Computed values

PBE run on PtNiSi2 [No. 26], (010)-oriented surface, 11.7 Å slab finished: E_vac − E_F = 4.7 eV
RPBE+D3+SOC run on CsLaSi4 [No. 20], (110)-oriented surface, 6.7 Å slab finished: E_vac − E_F = 2.2 eV
PBE run on Ag3Sn, (100)-oriented film, thickness ~7 Å, Cu replacing the outermost Ag atoms finished: E_vac − E_F = 4.3 eV
RPBE run on HfC, (001) film, about 9 Å thick, with Ta for the outermost Hf (remark: doubtful) finished: E_vac − E_F = 3.4 eV
RPBE run on B1 TaC, (110)-oriented surface, 6.3 Å slab finished: E_vac − E_F = 4.0 eV [lab value: TaC (Fm-3m): work function 4.38 eV]
LDA run on TiMo2 [No. 69], (010)-oriented surface, 4.6 Å slab finished: E_vac − E_F = 4.9 eV
PBE run on Mg3Cd, (0001)-oriented film, thickness ~10 Å, Au replacing the outermost Cd atoms finished: E_vac − E_F = 3.9 eV
r2SCAN+rVV10 run on LiCdPtSn [No. 216], (110)-oriented surface, 9.2 Å slab (remark: doubtful) finished: E_vac − E_F = 4.1 eV
PBE run on vaesite (NiS2), (001)-oriented surface, 5.5 Å slab finished: E_vac − E_F = 4.8 eV
PBE run on ε-Cu3Sn [Pmmn], (100) surface, 4.3 Å film finished: E_vac − E_F = 4.4 eV
PBE+D3(BJ) run on GeSSe [No. 156], ultrathin sheet, 3L (remark: doubtful) finished: E_vac − E_F = 5.5 eV
rev-vdW-DF2 run on MnPS3 [C2/m], sheet, 1 layer (remark: not the ground state) finished: E_vac − E_F = 5.4 eV [lab value: MnPS3 (layered MPS3 structure, C2/m): work function 5.45 eV (few layers, 13 layers, (001) face, ARPES secondary electron cutoff)]
PBE run on HfTiSi4 [Amm2], (010) surface, 5.4 Å film finished: E_vac − E_F = 4.5 eV
PBE run on WGe [No. 198], (001)-oriented surface, 7.5 Å slab finished: E_vac − E_F = 4.3 eV
PBE run on MoCrAl [No. 107], (110)-oriented surface, 4.3 Å slab (remark: doubtful) finished: E_vac − E_F = 4.7 eV
PBE run on RuIr6 [No. 12], (100)-oriented surface, 8.5 Å slab finished: E_vac − E_F = 5.1 eV
PBEsol run on ilmenite-type NiTiO3, (0001)-oriented surface, 9.0 Å slab finished: E_vac − E_F = 5.4 eV
revPBE run on Ta2As3P [No. 8], (010)-oriented surface, 5.0 Å slab finished: E_vac − E_F = 4.3 eV
PBEsol run on Au3Ag2, (001) film, about 7 Å thick ({110} on the underlying cubic axes), with Cd for the outermost Ag (remark: doubtful) finished: E_vac − E_F = 4.1 eV
PBE run on CoCuSn2 [No. 164], (10-10)-oriented surface, 10.3 Å slab finished: E_vac − E_F = 4.2 eV
PBE run on PtTe2 [No. 164], (10-10)-oriented surface, 10.5 Å slab finished: E_vac − E_F = 4.8 eV [lab value: PtTe2 (1T, P-3m1): work function 4.65 eV (single crystal, (001) face, ultraviolet photoelectron spectroscopy)]
r²SCAN run on TiAu2, (001)-oriented film, ~13 Å thick (remark: doubtful) finished: E_vac − E_F = 5.1 eV
r²SCAN run on Bi2InSbTe6, substitutional Zr on the Bi site (Zr_Bi) (site 1 of 2) in a sheet, 1/4 substitution (remark: doubtful) finished: E_vac − E_F = 4.6 eV
PBE run on Ag, (0001)-oriented film, thickness ~7 Å, Au replacing the outermost Ag atoms finished: E_vac − E_F = 4.9 eV